Simulation summary

chalcopyrite ZnGeP₂, Mg replacing Zn, 1/8 substitution | LC-ωPBE | calculated widest gap near the Fermi level: 6.291 eV | calculated gap between filled and empty levels: 6.291 eV [lab value: undoped ZnGeP2 (chalcopyrite, I-42d): band gap 2.2 eV (0 K, direct)]
KCdCO₃F (P6̄c2), neutral missing O atom, supercell of 42 atoms | HISS | calculated widest gap near the Fermi level: 4.558 eV | calculated gap between filled and empty levels: 4.558 eV [lab value: undoped KCdCO3F (P-6m2): optical gap 5.11 eV (powder, diffuse reflectance)]
LiMnBO3 (P-6), Zn substituting for Li, 1 in 6 | HSE06 (remark: not the ground state; doubtful: the moment doesn't fit the electron count, so bands are partly filled on this k-mesh) | calculated widest gap near the Fermi level: 3.141 eV | calculated gap between filled and empty levels: 0.000 eV | net spin moment of the cell: 30 μB | largest spin moment on one atom: 4.579 μB
CrAsO₄ (Pnma), Mg replacing Cr, 1/8 substitution | HSE06 | calculated widest gap near the Fermi level: 1.565 eV | calculated gap between filled and empty levels: 1.424 eV | net spin moment of the cell: 20 μB | largest spin moment on one atom: 2.581 μB
ordered In₀.₃₇₅Ga₀.₅Al₀.₁₂₅N (R3m), Hg replacing In (site 2 of 3), 1/9 substitution | HSE06 (remark: doubtful) | calculated widest gap near the Fermi level: 1.024 eV | net spin moment of the cell: 0.000 μB | largest spin moment on one atom: 0.000 μB
monoclinic ZrO₂ (P2₁/c), Au replacing Zr, 1/8 substitution | HSE06 | calculated widest gap near the Fermi level: 1.928 eV | calculated gap between filled and empty levels: 1.928 eV | net spin moment of the cell: 1 μB | largest spin moment on one atom: 0.397 μB [lab value: undoped ZrO2 (P21/c): band gap 5.5 eV]
InGaO₃ II, Al replacing Ga, 12.5% Al doping | HSE06 | calculated widest gap near the Fermi level: 3.380 eV | calculated gap between filled and empty levels: 3.380 eV [lab value: undoped InGaO3 (β-Ga2O3 type, C2/m): band gap 3.3 eV (approximate)]
CdSiP₂ (I4̄2d) | HSE06 | calculated widest gap near the Fermi level: 2.014 eV | calculated gap between filled and empty levels: 2.014 eV [lab value: band gap 2.2 eV (chalcopyrite, 0 K)]
Sn₂F₃Cl (P2₁3), S replacing Cl, 1/4 substitution | HSE06 | calculated widest gap near the Fermi level: 3.406 eV | calculated gap between filled and empty levels: 0.000 eV | net spin moment of the cell: 0.989 μB | largest spin moment on one atom: 0.324 μB
FrBe₂BO₃F₂ (R32), Br replacing O, 1/12 substitution | r2SCAN | calculated widest gap near the Fermi level: 5.794 eV | calculated gap between filled and empty levels: 0.000 eV
In₃GaAl₃N₇ (R3m), neutral missing In atom (site 3 of 3), supercell of 42 atoms | DSH | calculated widest gap near the Fermi level: 0.868 eV | calculated gap between filled and empty levels: 0.868 eV | net spin moment of the cell: 3 μB | largest spin moment on one atom: 0.650 μB
Pb₄SnS₅ (C2/m), neutral Sn antisite on the Pb site (site 1 of 2), supercell of 30 atoms | HSE06 | calculated widest gap near the Fermi level: 0.639 eV | calculated gap between filled and empty levels: 0.639 eV [lab value: undoped Pb0.8Sn0.2S (alloy, Pnma): band gap 1.22 eV (295 K, diffuse reflectance)]
CdAs2 (I4122), Mn substituting for Cd, 1 in 16 | HSE06 | calculated widest gap near the Fermi level: 1.028 eV | calculated gap between filled and empty levels: 1.028 eV | net spin moment of the cell: 5 μB | largest spin moment on one atom: 4.474 μB [lab value: undoped CdAs2 (tetragonal, I4122): band gap 1.0 eV]
HfSnO4 (P-421m) | HSE06 | calculated widest gap near the Fermi level: 4.414 eV | calculated gap between filled and empty levels: 4.414 eV
NaLuRuH₆ (F4̄3m), Sc replacing Lu, 1/4 substitution | r²SCAN0 | calculated widest gap near the Fermi level: 5.000 eV | calculated gap between filled and empty levels: 5.000 eV
PdSnS₄ (C2/m), neutral S antisite on the Sn site, supercell of 36 atoms | HSE06+D3(BJ) | calculated widest gap near the Fermi level: 1.123 eV | calculated gap between filled and empty levels: 1.123 eV
Cu₂HgGeSSe₃ (Cm), Ag replacing Cu, 1/8 substitution | HSE06 | calculated widest gap near the Fermi level: 0.599 eV | calculated gap between filled and empty levels: 0.599 eV
chalcopyrite CuBS₂ | HSE06 | calculated widest gap near the Fermi level: 2.749 eV | calculated gap between filled and empty levels: 2.749 eV [lab value: band gap 3.61 eV (powder, UV-Vis diffuse reflectance)]
GeBi₂Te₄ (R3̄m), Hf replacing Bi, 1/8 substitution | HSE06 | calculated widest gap near the Fermi level: 1.142 eV | calculated gap between filled and empty levels: 0.000 eV [lab value: undoped GeBi2Te4 (trigonal, R-3m): band gap 0.19 eV]
AlPSSe3 (P1), Br substituting for S, 1 in 8 | r²SCAN+D4 | calculated widest gap near the Fermi level: 0.763 eV | calculated gap between filled and empty levels: 0.763 eV
Na₃Mn₂SbO₆ (C2/m), neutral missing Sb atom, supercell of 48 atoms | LDA | calculated widest gap near the Fermi level: 0.289 eV | calculated gap between filled and empty levels: 0.289 eV
ordered Mg₀.₄Hg₀.₄Zn₀.₂S (Cm), Te replacing S (next to 2 Hg, 1 Mg and 1 Zn), 1/15 substitution | HSE06 | calculated widest gap near the Fermi level: 1.889 eV | calculated gap between filled and empty levels: 1.889 eV
MgSc₂SnN₄ (Pmm2) | B3PW91 | calculated widest gap near the Fermi level: 2.056 eV | calculated gap between filled and empty levels: 2.056 eV
Zn6S5Te (C2), neutral S vacancy (site 3 of 3), 36-atom cell | LDA | calculated widest gap near the Fermi level: 1.951 eV | calculated gap between filled and empty levels: 1.951 eV